- IrPt3Ni3 (0001) (space group #148), 8.6 Å thick film: r²SCAN DOS within ~0.2 eV of E_F 1.129 states/eV per atom, spin polarisation near the Fermi level -34.29 %, highest spin magnetic moment among all atomic sites 1.011 Bohr magnetons
- Zn6S5Se (space group #21), neutral sulfur vacancy (VS) (site 3 of 3), 24-atom supercell: DD-RSH-CAM theoretical largest eigenvalue gap in the neighborhood of the Fermi level 2.940 eV, theoretical HOMO-LUMO gap 2.940 eV
- Sn2Pt2S5Se3 (space group #6), neutral tin vacancy (VSn) (next to 5 S and 1 Se), 24-atom supercell: B3PW91 (remark: doubtful) theoretical largest eigenvalue gap in the neighborhood of the Fermi level 0.768 eV
- LaPtAuSi2 (100) (space group #129), 8.6 Å thick film: SCAN+rVV10 electron work function 4.25 eV
- In2Ga4As3Sb3 (10-10) (space group #157), 19.1 Å thick film: HSE theoretical band gap 0.87 eV
- TiPtAu7 (space group #44): EAM (force field) transverse sound velocity v_t of the polycrystalline aggregate 1.221 km/s, Debye temperature Θ_D from the average sound velocity 160.6 K
- FeIr2Co4 (space group #38): SevenNet-0 (machine-learned potential) formation energy 0.02 eV atom⁻¹
- NdNi2P2 (100) (space group #139), 3.9 Å thick film: MS-PBEl DOS within ~0.2 eV of E_F 0.920 states/eV per atom, spin polarisation near the Fermi level 62.17 %, highest spin magnetic moment among all atomic sites 3.019 Bohr magnetons
- MgCuAs (space group P3m1), (11-20) surface, 8.2 Å film: HSE12s IP 4.33 eV
- NbMoAg2Al4 (space group #25), neutral molybdenum on the aluminum site (MoAl) (site 4 of 4), 32-atom cell, μ_i = μ_i(pure element): GGA-PBEsol defect formation energy 0.50 eV
- Fe3Pt2Ni (110) (space group #123), 5.6 Å thick film: EAM (force field) γ_surf 2.39 J/m^2
- Rh2NiZn3 (10-10) (space group #164), 10.8 Å thick film: r2SCAN+rVV10 DOS within ~0.2 eV of E_F 0.647 states/eV per atom
- Ca4MgAu (space group #216), silver incorporated on the magnesium sublattice (AgMg), sublattice concentration 1/4: r²SCAN DOS within ~0.4 eV of E_F 0.846 states/eV per atom
- Cd3HgS2Se2 (space group R3m), Ga substituting for Hg, 1 in 4: HSE theoretical largest eigenvalue gap in the neighborhood of the Fermi level 0.762 eV, theoretical HOMO-LUMO gap 0.000 eV
- Hf3PdNi2Al3 (space group #189): r²SCAN DOS within ~0.2 eV of E_F 0.355 states/eV per atom
- AlTa2W5 (space group #6): MACE-MPA-0 (machine-learned potential) average volume per atom 16.3 A^3/atom
- 2H-silver aluminate, ruthenium incorporated on the aluminum sublattice (RuAl), sublattice concentration 1/8: HSE theoretical largest eigenvalue gap in the neighborhood of the Fermi level 1.865 eV, theoretical HOMO-LUMO gap 1.865 eV, total magnetic moment per cell 1 Bohr magnetons, highest spin magnetic moment among all atomic sites 0.870 Bohr magnetons [lab value: AgAlO2 (Pna21): optical gap = 2.95 eV (at an unstated temperature, on a powder)]
- ordered Rb0.5K2.5P (11-20) (space group #156), 5.7 Å thick film: PET-OMAD-S (machine-learned potential) γ_surf 0.15 J/m^2
- InGa3Al2N6 (space group #157): N12-SX effective mass of electrons 0.26 mₑ
- HoAu2 (100) (space group #139), 3.7 Å thick film: GGA-PBEsol average distance from each atom to its closest neighbor 2.853 Å, film thickness t from the outermost nuclear positions 2.223 Å, minimum distance between any two atoms 2.853 Å
- Sn2NiF6 (space group #147), 2D sheet, 2 ML: LDA+U net spin moment 0.22 μB/atom
- La3Co2Ni4 (space group #12): r2SCAN+rVV10+SOC DOS within ~0.4 eV of E_F 0.818 states/eV per atom
- corundum-type titanium(III) oxide, lithium incorporated on the titanium sublattice (LiTi), sublattice concentration 1/16: PBEsol+DMFT largest long-lived d-shell local moment in the paramagnetic state 0.513 Bohr magnetons, largest instantaneous d-electron local moment 1.419 Bohr magnetons
- Ni3CuAl2 (space group #65): GGA-PBEsol DOS within ~0.2 eV of E_F 0.450 states/eV per atom, shear modulus (VRH average) 75.86 GPa, modulus of elasticity (Hill average) 199.5 GPa, Hill-averaged Poisson ratio 0.315, longitudinal sound speed in the polycrystalline material 6.281 km/s, transverse sound velocity v_t of the polycrystalline aggregate 3.264 km/s